RuRh (space group R-3m) was studied in r²SCAN, where its DOS within ~0.2 eV of E_F equals 0.969 states/eV per atom and its mean Fermi speed equals 6.427 10⁵ m/s.
Within GGA-PBEsol, DyNiSb (space group F4̄3m) is found to have a DOS within ~0.2 eV of E_F of 2.885 states/eV per atom, a mean Fermi speed of 0.389 10⁵ m/s, a spin polarization P close to the Fermi level of -95.69 % and a maximum site-projected spin moment of 4.742 Bohr magnetons.
Within LDA, YHfCoNi (space group Pmc21) is found to have a DOS within ~0.2 eV of E_F of 0.777 states/eV per atom.
Within LDA, PtSn₂ (space group Fm3̄m) (on the lattice of PtGa2) is found to have a DOS within ~0.2 eV of E_F of 0.285 states/eV per atom and a mean Fermi speed of 8.264 10⁵ m/s.
Within GGA-PBE, CrTiCN (space group R3m) is found to have a DOS within ~0.2 eV of E_F of 0.696 states/eV per atom, a mean Fermi speed of 2.503 10⁵ m/s, a spin polarization P close to the Fermi level of 43.82 % and a maximum site-projected spin moment of 1.642 Bohr magnetons.
CsMn₂P₂ (space group I4/mmm) (+0.8% biaxial strain in the (001) plane) was studied in PW91, where its DOS within ~0.2 eV of E_F equals 0.738 states/eV per atom, its spin polarization P close to the Fermi level equals -71.84 %, its maximum site-projected spin moment equals 1.763 Bohr magnetons, its total energy per atom referenced to zero strain equals 0.881 meV/atom and its mean in-plane normal stress in the tension-positive convention equals 0.830 GPa. Experiment gives unstrained CsMn2P2 (I4/mmm) an ordered moment of 2.94 μB (for Mn, 3.5 K, neutron powder diffraction).
PtSeTe (space group P3m1) (at 1 GPa) was studied in rVV10, where its DOS within ~0.2 eV of E_F equals 0.351 states/eV per atom and its mean Fermi speed equals 4.964 10⁵ m/s.
Within GGA-PBE, FePt₂Au (space group P4/mmm) (remark: not the ground state) is found to have a DOS within ~0.2 eV of E_F of 0.912 states/eV per atom, a mean Fermi speed of 3.115 10⁵ m/s, a spin polarization P close to the Fermi level of -65.69 % and a maximum site-projected spin moment of 3.293 Bohr magnetons.
purple plague (AuAl2) (space group Fm-3m) was studied in r²SCAN, where its DOS within ~0.2 eV of E_F equals 0.292 states/eV per atom and its mean Fermi speed equals 11.20 10⁵ m/s.
Within revTPSS, NbNiAl₂ (space group I4̄m2) (+1% uniaxial strain along [100]) is found to have a DOS within ~0.2 eV of E_F of 0.848 states/eV per atom, a mean Fermi speed of 2.902 10⁵ m/s, a total energy per atom referenced to zero strain of 0.231 meV/atom and a tension-positive uniaxial stress of 0.530 GPa.
TiTaC₂ (space group C2/m) (+2.25% uniaxial strain along [001]) was studied in r²SCAN, where its DOS within ~0.2 eV of E_F equals 0.275 states/eV per atom, its total energy per atom referenced to zero strain equals 8.479 meV/atom and its tension-positive uniaxial stress equals 11.35 GPa.
Sr2HfNbO6 (space group I4/m) (-1.5% biaxial strain in the (100) plane) was studied in GGA-PBE, where its DOS within ~0.2 eV of E_F equals 0.241 states/eV per atom.
Within GGA-PBEsol, TaW (space group Pm3̄m) is found to have a DOS within ~0.2 eV of E_F of 0.735 states/eV per atom and a mean Fermi speed of 6.730 10⁵ m/s.
Within LDA, PrN (space group Fm3̄m) is found to have a DOS within ~0.2 eV of E_F of 3.780 states/eV per atom, a mean Fermi speed of 0.638 10⁵ m/s, a spin polarization P close to the Fermi level of 92.27 % and a maximum site-projected spin moment of 1.669 Bohr magnetons.
Hg4PbSiP4 (space group Amm2) (on the lattice of Au4PbSiP4) was studied in GGA-PBEsol (remark: doubtful), where its DOS within ~0.2 eV of E_F equals 0.342 states/eV per atom.
NbWS2Te2 (space group P3m1) (+0.8% uniaxial strain along [1-100]) was studied in GGA-PBEsol, where its DOS within ~0.2 eV of E_F equals 0.631 states/eV per atom.
RhPtAl₂ (space group P4/mmm) was studied in PW91, where its DOS within ~0.2 eV of E_F equals 0.413 states/eV per atom and its mean Fermi speed equals 5.808 10⁵ m/s.
Within LDA, TiHfSi (space group P6₃/mmc) (-1.2% biaxial strain in the (0001) plane) (remark: doubtful) is found to have a DOS within ~0.2 eV of E_F of 0.379 states/eV per atom.
FeSi (space group Fm-3m) was studied in LDA (remark: not the ground state), where its DOS within ~0.2 eV of E_F equals 0.783 states/eV per atom, its mean Fermi speed equals 2.085 10⁵ m/s and its maximum site-projected spin moment equals 0.000 Bohr magnetons.
Within LDA, ordered Hf₀.₅Zr₀.₅C (space group P4/mmm) (-0.5% uniaxial strain along [001]) is found to have a DOS within ~0.2 eV of E_F of 0.145 states/eV per atom.
L12 MnNi₃ was studied in GGA-PBEsol, where its DOS within ~0.2 eV of E_F equals 1.140 states/eV per atom, its spin polarization P close to the Fermi level equals 11.64 %, its G_H equals 105.3 GPa, its polycrystalline Young's modulus (Hill) equals 269.1 GPa, its elastic modulus C11 equals 288.1 GPa and its elastic modulus C12 equals 159.1 GPa.
Fe4ZnB4Si (space group Cmmm) (spins ferromagnetic) was studied in PW91, where its DOS within ~0.2 eV of E_F equals 0.453 states/eV per atom, its spin polarization P close to the Fermi level equals 2.48 % and its maximum site-projected spin moment equals 1.217 Bohr magnetons.
Nb₂CSi (space group R3̄m) (at 10 GPa) was studied in GGA-PBE, where its DOS within ~0.2 eV of E_F equals 0.655 states/eV per atom and its mean Fermi speed equals 4.722 10⁵ m/s.
Ge₃Si₂C (space group Imm2) was studied in GGA-PBEsol, where its DOS within ~0.2 eV of E_F equals 0.066 states/eV per atom.
Within r²SCAN, SbVSe₄ (space group P6̄m2) is found to have a DOS within ~0.2 eV of E_F of 0.316 states/eV per atom, a spin polarization P close to the Fermi level of 22.60 % and a maximum site-projected spin moment of 1.236 Bohr magnetons.
Within PBE+D3(BJ), LuNbSe₄ (space group P6̄m2) (-0.5% biaxial strain in the (0001) plane) is found to have a DOS within ~0.2 eV of E_F of 1.042 states/eV per atom, a total energy per atom referenced to zero strain of 0.301 meV/atom and a mean in-plane normal stress in the tension-positive convention of -0.632 GPa.
Within PW91, ordered Nb₀.₅Ta₀.₅P (space group P6̄m2) (remark: doubtful) is found to have a DOS within ~0.2 eV of E_F of 0.180 states/eV per atom.
Within vdW-DF2, B11 TiAg (remark: doubtful) is found to have a DOS within ~0.2 eV of E_F of 0.547 states/eV per atom and a mean Fermi speed of 3.332 10⁵ m/s.
Ca₃GeP (space group Pm3̄m) was studied in GGA-PBE, where its DOS within ~0.2 eV of E_F equals 0.918 states/eV per atom, its G_H equals 21.86 GPa, its polycrystalline Young's modulus (Hill) equals 54.44 GPa, its elastic modulus C11 equals 83.37 GPa, its elastic modulus C12 equals 11.73 GPa and its elastic modulus C44 equals 15.53 GPa.
Pt2SiGe (space group Pmc21) was studied in WC, where its DOS within ~0.2 eV of E_F equals 0.246 states/eV per atom.
Within GGA-PBE, PbNi₃SnS₂ (space group R3̄m) (-1.2% biaxial strain in the (0001) plane) is found to have a DOS within ~0.2 eV of E_F of 0.540 states/eV per atom, a total energy per atom referenced to zero strain of 1.907 meV/atom and a mean in-plane normal stress in the tension-positive convention of -1.259 GPa.
Within GGA-PBEsol, Ag2PdSn (space group Pm) (-3% uniaxial strain along [001]) is found to have a DOS within ~0.2 eV of E_F of 0.346 states/eV per atom, a total energy per atom referenced to zero strain of 5.000 meV/atom and a tension-positive uniaxial stress of -3.447 GPa.